Simulation summary

GGA-PBEsol run on hexagonal Sc₂Ge (P6₃/mmc) finished: C33 = 154.8 GPa, C44 = 55.77 GPa, isotropically averaged Drude plasma energy = 3.557 eV, basal-plane Drude plasma energy ħω_p = 2.558 eV, c-axis Drude plasma frequency = 4.987 eV, ⟨ρλ⟩ (orientational average) = 10.54 10⁻¹⁶ Ω m²
GGA-PBEsol run on CuAl2 (P-3m1) finished: C33 = 194.9 GPa, C44 = 81.37 GPa, Hill-averaged Poisson ratio = 0.267, polycrystalline P-wave velocity = 6.298 km/s, isotropic aggregate VS = 3.549 km/s, Debye temperature derived from elastic moduli = 483.8 K [measured: CuAl2 (I4/mcm): Poisson's ratio 0.34, Debye temperature 402 K (single crystal, from elastic constants, pulse-echo-overlap elastic constants at 4.2 K)]
PBE+D3(BJ) run on 1T-SnS₂, -0.8% biaxial strain in the (0001) plane finished: C33 = 31.82 GPa, C44 = 10.87 GPa, E_strain = 1.524 meV atom⁻¹, mean in-plane normal stress in the tension-positive convention = -1.191 GPa, Hill-averaged Poisson ratio = 0.241 [measured: unstrained SnS2 (2H (also labelled 1T), trigonal berndtite, P-3m1): C33 39 GPa (single crystal, 295 K, rho*v_L^2 from time-domain Brillouin scattering velocity)]
LDA run on CaAgTeF (P4/nmm) finished: C33 = 84.62 GPa, C44 = 33.39 GPa, Hill-averaged Poisson ratio = 0.311, polycrystalline P-wave velocity = 4.112 km/s, isotropic aggregate VS = 2.153 km/s, Debye temperature derived from elastic moduli = 267.8 K
GGA-PBEsol run on wurtzite BeO, at 5 GPa finished: C33 = 504.9 GPa, C44 = 140.2 GPa, Hill-averaged Poisson ratio = 0.228, polycrystalline P-wave velocity = 12.06 km/s, isotropic aggregate VS = 7.160 km/s, Debye temperature derived from elastic moduli = 1250 K [measured: BeO (P63mc) at ambient pressure: Poisson's ratio 0.26 (ceramic), transverse speed of sound 7.03 km/s (ceramic, Thermalox grade, sample density 2.84 g/cm3), Debye temperature 1173 K; BeO (bromellite, P63mc) at ambient pressure: C33 494 GPa (298 K); BeO (wurtzite, P63mc) at ambient pressure: C44 147.7 GPa (single crystal, 298 K, adiabatic), longitudinal speed of sound 12.391 km/s (298 K, Hill average from single-crystal constants, ultrasonic pulse)]
GGA-PBEsol run on trigonal ordered Mg₀.₅Zn₀.₅Te (P3m1) finished: C33 = 77.45 GPa, C44 = 12.13 GPa, Hill-averaged Poisson ratio = 0.335, polycrystalline P-wave velocity = 3.653 km/s, isotropic aggregate VS = 1.819 km/s, Debye temperature derived from elastic moduli = 194.2 K
GGA-PBEsol run on wurtzite BP (P6₃mc), at 16 GPa finished: C33 = 570.3 GPa, C44 = 141.5 GPa, Hill-averaged Poisson ratio = 0.187, polycrystalline P-wave velocity = 11.98 km/s, isotropic aggregate VS = 7.436 km/s, Debye temperature derived from elastic moduli = 1109 K [measured: BP (F-43m) at ambient pressure: Poisson's ratio 0.19, Debye temperature 985 K]
GGA-PBEsol run on beta-cristobalite-type GeO₂ (I4̄2d) finished: C33 = 46.97 GPa, C44 = 16.68 GPa, Hill-averaged Poisson ratio = 0.235, polycrystalline P-wave velocity = 3.696 km/s, isotropic aggregate VS = 2.174 km/s, Debye temperature derived from elastic moduli = 284.0 K [measured: GeO2 (amorphous): Poisson's ratio 0.192; GeO2 (rutile, P42/mnm): longitudinal speed of sound 8.56 km/s (293 K, Hill average of single-crystal elastic constants, ultrasonic pulse), transverse speed of sound 4.9 km/s (298 K), Debye temperature 773.3 K (293 K, from elastic constants, Hill average of single-crystal elastic constants, ultrasonic pulse)]
GGA-PBEsol run on tetragonal Ni₂YSi₂ (I4/mmm) finished: C33 = 241.9 GPa, C44 = 89.72 GPa, Hill-averaged Poisson ratio = 0.279, polycrystalline P-wave velocity = 6.478 km/s, isotropic aggregate VS = 3.586 km/s, Debye temperature derived from elastic moduli = 487.1 K
GGA-PBEsol run on B2AlN3 (I-4m2) finished: C33 = 606.7 GPa, C44 = 240.4 GPa, Hill-averaged Poisson ratio = 0.205, Vickers hardness (empirical model) = 33.52 GPa, polycrystalline P-wave velocity = 13.17 km/s, isotropic aggregate VS = 8.025 km/s
GGA-PBEsol run on rhombohedral ordered Ga₀.₅Al₀.₅N (R3̄m), +0.8% uniaxial strain along [0001] finished: C33 = 582.7 GPa, C44 = 140.9 GPa, E_strain = 0.975 meV atom⁻¹, uniaxial normal stress (compression negative) = 4.556 GPa, Hill-averaged Poisson ratio = 0.208, polycrystalline P-wave velocity = 9.047 km/s
GGA-PBEsol run on rhombohedral LaKO₂ (R3̄m) finished: C33 = 94.84 GPa, C44 = 24.79 GPa, Hill-averaged Poisson ratio = 0.274, polycrystalline P-wave velocity = 5.055 km/s, isotropic aggregate VS = 2.822 km/s, Debye temperature derived from elastic moduli = 355.6 K
GGA-PBEsol run on tetragonal SnSi₅ (I4̄m2) finished: C33 = 131.9 GPa, C44 = 60.57 GPa, Hill-averaged Poisson ratio = 0.244, Vickers hardness (empirical model) = 7.600 GPa, polycrystalline P-wave velocity = 6.770 km/s, isotropic aggregate VS = 3.942 km/s
r²SCAN run on tetragonal Nb₂TaHfC₄ (I4̄m2) finished: C33 = 676.0 GPa, C44 = 191.7 GPa, Hill-averaged Poisson ratio = 0.205, polycrystalline P-wave velocity = 7.472 km/s, isotropic aggregate VS = 4.553 km/s, Debye temperature derived from elastic moduli = 663.7 K
GGA-PBEsol run on hexagonal NbV₂HfN₄ (P6̄m2) finished: C33 = 664.5 GPa, C44 = 157.3 GPa, Hill-averaged Poisson ratio = 0.255, polycrystalline P-wave velocity = 7.815 km/s, isotropic aggregate VS = 4.481 km/s, Debye temperature derived from elastic moduli = 696.1 K
GGA-PBEsol run on trigonal ordered Sc₀.₅Ga₀.₅N (P3m1), +1.5% biaxial strain in the (0001) plane finished: C33 = 153.5 GPa, C44 = 63.80 GPa, E_strain = 3.827 meV atom⁻¹, mean in-plane normal stress in the tension-positive convention = 3.142 GPa, Hill-averaged Poisson ratio = 0.327, polycrystalline P-wave velocity = 6.905 km/s
GGA-PBEsol run on chernovite-(Y) (YAsO₄) finished: C33 = 318.4 GPa, C44 = 62.08 GPa, Hill-averaged Poisson ratio = 0.318, polycrystalline P-wave velocity = 6.637 km/s, isotropic aggregate VS = 3.429 km/s, Debye temperature derived from elastic moduli = 485.0 K
GGA-PBEsol run on hexagonal HfTaZr₂N₄ (P6̄m2) finished: C33 = 568.5 GPa, C44 = 140.1 GPa, Hill-averaged Poisson ratio = 0.252, polycrystalline P-wave velocity = 6.878 km/s, isotropic aggregate VS = 3.959 km/s, Debye temperature derived from elastic moduli = 583.3 K
GGA-PBEsol run on trigonal Al₂Ru₃Ti (P3̄m1) finished: C33 = 389.8 GPa, C44 = 105.8 GPa, isotropically averaged Drude plasma energy = 4.546 eV, basal-plane Drude plasma energy ħω_p = 4.703 eV, c-axis Drude plasma frequency = 4.216 eV, ⟨ρλ⟩ (orientational average) = 10.52 10⁻¹⁶ Ω m²
GGA-PBEsol run on wurtzite ZnS, +3% biaxial strain in the (0001) plane finished: C33 = 130.2 GPa, C44 = 29.26 GPa, E_strain = 14.49 meV atom⁻¹, mean in-plane normal stress in the tension-positive convention = 4.328 GPa, Hill-averaged Poisson ratio = 0.284, polycrystalline P-wave velocity = 5.205 km/s [measured: unstrained ZnS (P63mc): C33 140 GPa (single crystal, ultrasonic), C44 28.6 GPa, Poisson's ratio 0.31 (single crystal); unstrained ZnS (phase not stated): longitudinal speed of sound 5.51 km/s]
GGA-PBEsol run on rhombohedral AlBNAs (R3m), -2% uniaxial strain along [0001] finished: C33 = 373.4 GPa, C44 = 72.78 GPa, E_strain = 5.385 meV atom⁻¹, uniaxial normal stress (compression negative) = -7.027 GPa, Hill-averaged Poisson ratio = 0.234, polycrystalline P-wave velocity = 8.349 km/s
GGA-PBEsol run on tetragonal BAlN₂ (P4̄m2) finished: C33 = 516.0 GPa, C44 = 212.3 GPa, Hill-averaged Poisson ratio = 0.228, Vickers hardness (empirical model) = 26.93 GPa, polycrystalline P-wave velocity = 12.22 km/s, isotropic aggregate VS = 7.256 km/s
GGA-PBEsol run on tetragonal PtMo₂Ti (P4₂/mmc) finished: C33 = 435.6 GPa, C44 = 57.79 GPa, Hill-averaged Poisson ratio = 0.338, polycrystalline P-wave velocity = 5.603 km/s, isotropic aggregate VS = 2.773 km/s, Debye temperature derived from elastic moduli = 373.6 K
r²SCAN run on trigonal Al₂Ti₃HfC₂ (P3m1) finished: C33 = 282.5 GPa, C44 = 116.0 GPa, Hill-averaged Poisson ratio = 0.176, polycrystalline P-wave velocity = 7.284 km/s, isotropic aggregate VS = 4.567 km/s, Debye temperature derived from elastic moduli = 613.2 K